| Compound | Symmetry | Case | Method | Remark | Result | lab value |
|---|---|---|---|---|---|---|
| In2AlP2As | P3m1 | - | PET-OMat-S (machine-learned potential) | - | elastic constant C44 28.46 GPa; Poisson's ratio (Hill average) 0.276; Vickers hardness (empirical estimate) 4.802 GPa; longitudinal speed of sound in a polycrystal 4.897 km/s; transverse speed of sound in a polycrystal 2.725 km/s; elastic Debye temperature 307.2 K | - |
| trigonal PbSi3C4 | P3m1 | - | GW (G0W0@PBE) | - | theoretical band gap 1.26 eV | - |
| 4H-SiC | P63mc | - | Vashishta (force field) | - | volume 10.3 Å³/atom | SiC (R3m): volume 10.33 Å³/atom (diffraction) |
| rhombohedral graphite (C) | R-3m | started as R-3m (form 2) | PET-OMat-S (machine-learned potential) | doubtful: it includes the strain energy of another functional's geometry | energy relative to the P63/mmc structure -1.13 meV/atom | - |
| trigonal NbMoCSi | P3m1 | P3m1 site ordering, fraction of unlike pairs = 57% | rSCAN | doubtful: it includes the strain energy of another functional's geometry | energy relative to the P3m1 order with 14% unlike pairs -2.718 meV/atom | - |
| orthorhombic Zn2Cd4SeTe5 | Pmm2 | (010) plane strained biaxially by +2.4% | DFT (LDA) | doubtful: the gap is so narrow that the bands may be inverted | mean electron mass 0.04 m_e | - |
| orthorhombic PdNi3 | Cmmm | (100) plane strained biaxially by -1.2% | MEAM (force field) | - | volume 12.0 Å³/atom | - |
| cubic NbSTe | F-43m | - | DFT-PBEsol | - | density 5.857 g/cm³; mean distance to the nearest neighbour 2.571 Å; lattice constant a 10.46 Å; mean distance from the Nb site to its 3 nearest neighbours 2.414 Å | - |
| tetragonal ZrV3O8 | P-4m2 | - | DFT-r2SCAN | - | net moment 0.25 μB/atom | - |
| GeMo3C3Sn | P3m1 | at 5 GPa | PET-OMat-S (machine-learned potential) | - | volume 15.0 Å³/atom | - |
| monoclinic Ti3IrSi4 | Pm | - | PET-OMat-S (machine-learned potential) | without LO-TO splitting | top optical phonon 429 cm-1 | - |
| TaW4 | C2/m | - | DFT-PBE | doubtful: it includes the strain energy of another functional's geometry | energy of formation -0.05 eV/atom | - |
| RbBe2BO3F2 | R32 | - | DFT-PBEsol | without LO-TO splitting | top optical phonon 1291 cm-1 | - |
| tetragonal NbAl2 | I4/mmm | at p = 9 GPa | DFT-PBEsol | - | volume 15.2 Å³/atom | - |
| tetragonal HgZnAl6 | P4/mmm | (110) plane strained biaxially by -2.4% | DFT-r2SCAN | - | theoretical band gap 0.00 eV | - |
| orthorhombic K2PbO3 | Cmcm | - | HSE06@PBE | - | theoretical band gap 2.67 eV | - |
| monoclinic ScGa2AlO6 | Cm | (001)-plane biaxial strain: +4.5%, cell clamped out of plane | DFT (LDA) | - | mean distance to the nearest neighbour 1.888 Å; shortest distance from Al to its first shell of neighbours 1.933 Å; longest distance from Al to its first shell of neighbours 2.110 Å | - |
| rhombohedral Li4PCl | R-3m | - | PET-OMat-S (machine-learned potential) | - | energy of formation -1.03 eV/atom | - |
| zircon-type BiVO4 | - | at p = 3 GPa | DFT-PBEsol | - | lowest optical phonon at the zone centre (negative if imaginary) 40.55 cm⁻¹; mean electronic relative permittivity 5.908; long-wavelength refractive index (mean over directions) 2.431; birefringence (extraordinary less ordinary index) 0.367 | BiVO4 (phase not stated) at ambient pressure: refractive index 2.45 (single crystal, at 670 nm, mean refractive index) |
| monoclinic HfTi3O8 | C2/m | (001) plane strained biaxially by +1.2% | DFT-PBE | - | energy relative to the unstrained cell 2.958 meV/atom; mean in-plane stress, positive in tension 3.752 GPa | - |
| W2S3Se | - | two-dimensional (2D) nanosheet, uniaxial strain of -1% in the sheet plane, transverse to the shortest primitive vector | DFT-HSE06 | - | theoretical smallest direct gap 2.490 eV | - |
| Ge3Si5 | Pmm2 | +3% biaxial strain in the (001) plane | DFT-PBEsol | - | longest distance from Ge to its first shell of neighbours 2.441 Å; strain normal to the (001) plane -2.515 % | - |
| tetragonal TaWTe8 | P422 | - | PET-OMat-S (machine-learned potential) | - | energy of formation -0.11 eV/atom | - |
| trigonal HfSSe | P3m1 | shear strain of +1.5% between the [0001] and [1-100] directions | PBE+D3(BJ) | - | lowest optical phonon at the zone centre (negative if imaginary) 107.8 cm⁻¹ | - |
| orthorhombic HfPtSi | Pnma | - | DFT-PBEsol | - | density 14.12 g/cm³; mean distance to the nearest neighbour 2.546 Å; lattice constant a 6.519 Å; lattice constant b 3.867 Å; lattice constant c 7.495 Å; mean distance from the Pt site to its 6 nearest neighbours 2.615 Å | a = 6.55, b = 3.881, c = 7.505 Å (quoted from experiment, on the paper's own axes) |
| Ge-III | - | - | DFT-PBE | - | elastic constant C33 73.00 GPa; elastic constant C44 43.41 GPa; Poisson's ratio (Hill average) 0.181; Vickers hardness (empirical estimate) 6.325 GPa; longitudinal speed of sound in a polycrystal 4.383 km/s; transverse speed of sound in a polycrystal 2.736 km/s | Ge (Fd-3m): Poisson's ratio 0.28, microindentation hardness 800 kgf/mm² (single crystal), longitudinal speed of sound 5.18 km/s (293 K); Ge (cubic, Fd-3m): transverse speed of sound 3.2 km/s |
| FeTeS | P21/c | +1% uniaxial strain along [010] | DFT-PBEsol | doubtful | density of states within about 0.4 eV of the Fermi level 0.548 states/eV per atom | - |
| theta-Al2O3 | C2/m | +0.5% uniaxial strain parallel to [010] | DFT-PBE | without LO-TO splitting | top optical phonon 801 cm-1 | unstrained Al2O3 (corundum, R-3c): highest zone-centre phonon 751 cm⁻¹ (ceramic, Raman backscattering) |
| tetragonal Nb2SiN | P4/mmm | - | DFT-PBEsol | - | elastic Debye temperature 532.9 K | - |
| orthorhombic GeSiO4 | Cmmm | (001) plane strained biaxially by +1.6% | rigid-ion Morse (force field) | without LO-TO splitting | top optical phonon 978 cm-1 | - |
| trigonal Ag2CeAs2 | P-3m1 | - | DFT-PBE | - | hole mass (harmonic mean over directions) 0.880 m_e | - |
| Ru | - | at p = 5 GPa | DFT (LDA) | - | volume 13.0 Å³/atom | Ru (P63/mmc) at ambient pressure: volume 13.57 Å³/atom (diffraction) |